Simulation summary

According to DFT-PBEsol, a (11-20)-oriented surface of strontium copper antimonide SrCuSb in P63/mmc (4.5 Å thick layer) has an electron affinity (EA) of 2.8 eV.
According to DFT-PBEsol, In4GaPAs4(010) in Imm2 (4.2 Å thick layer) has an electron affinity (EA) of 4.1 eV.
According to DFT-PBE, wurtzite InN(11-20) in P63mc (5.4 Å thick layer) has an electron affinity (EA) of 4.8 eV. When InN (P63mc) is measured, the electron affinity is 5.7 eV.
According to r2SCAN+D3(BJ), a (11-20)-oriented surface of indium gallium sulfide InGaS3 in R3c (9.5 Å thick layer) has an electron affinity (EA) of 5.3 eV.
At the DFT-PBE level, a (100)-oriented surface of barium strontium fluoride BaSrF4 in Pmn21 (4.0 Å thick layer) shows an electron affinity (EA) of 1.4 eV.
At the DFT-PBEsol level, GeSnO4(010) in Cmmm (13.1 Å thick layer) shows an electron affinity (EA) of 6.5 eV.
According to DFT-PBEsol, a (11-20)-oriented surface of indium aluminum nitride InAlN2 in P3m1 (5.0 Å thick layer) has an electron affinity (EA) of 4.4 eV.
According to DFT-PBEsol, SnGe4SeTe4(11-20) in R3m (8.4 Å thick layer) has an electron affinity (EA) of 4.1 eV.
According to DFT-r2SCAN, HgSnCO(11-20) in R3m (10.9 Å thick layer) has an electron affinity (EA) of 4.9 eV.
According to DFT (LDA), GaAlAsSb(11-20) in R3m (8.3 Å thick layer) has an electron affinity (EA) of 4.4 eV.
At the WC level, In3PAsSb(010) in Cm (8.9 Å thick layer) shows an electron affinity (EA) of 3.7 eV.
According to DFT-PBEsol, a (010)-oriented surface of cesium indium telluride CsInTe3 in P21/c (13.3 Å thick layer) has an electron affinity (EA) of 3.1 eV.
According to HSE06@PBE, the (10-11) surface of T2-MgAl2C2 in P-3m1 (5.2 Å film) has an electron affinity (EA) of 2.1 eV.
At the HSE06@PBE level, a two-dimensional crystal of zinc iodide ZnI2 in P42/nmc (3L) shows an electron affinity (EA) of 3.1 eV.
According to DFT-PBE, the (0001) surface of beta-Sn3N4 in P63/m (3.4 Å film) has an electron affinity (EA) of 5.1 eV.
At the HSE06@PBE level, the (10-10) surface of wurtzite ZnO in P63mc (11.4 Å film) shows an electron affinity (EA) of 4.9 eV. Measurements on it find an electron affinity of 4.6 eV ((10-10) face).
According to DFT-PBEsol, Si3Ge2Sn(11-20) in P3m1 (H-terminated 6.0 Å slab) has an electron affinity (EA) of 3.4 eV.
At the DFT (LDA) level, a (110) thin film of indium arsenide InAs (≈9 Å thick, As → N substitution at the outermost As sites) shows an electron affinity (EA) of 5.0 eV.
According to DFT-PBEsol, M'-YTaO4(010) in P2/c (5.4 Å thick layer) has an electron affinity (EA) of 3.0 eV.
At the WC level, a (11-20)-oriented surface of gallium aluminum arsenide Ga3AlAs4 in P3m1 (4.0 Å thick layer) shows an electron affinity (EA) of 3.7 eV.
According to DFT-PBEsol, CuPt-ordered In2AsSb(11-20) (6.7 Å thick layer) has an electron affinity (EA) of 4.5 eV.
At the rVV10 level, the (11-20) surface of ferroelectric LiTaO3 in R3c (7.7 Å film) shows an electron affinity (EA) of 4.0 eV.
At the DFT-PBE level, LiNbO3-type ZnGeO3(11-20) (7.6 Å thick layer) shows an electron affinity (EA) of 5.6 eV.
According to HSE06@PBE, a two-dimensional crystal of MoSSe in Cm (2L) (remark: doubtful) has an electron affinity (EA) of 3.5 eV.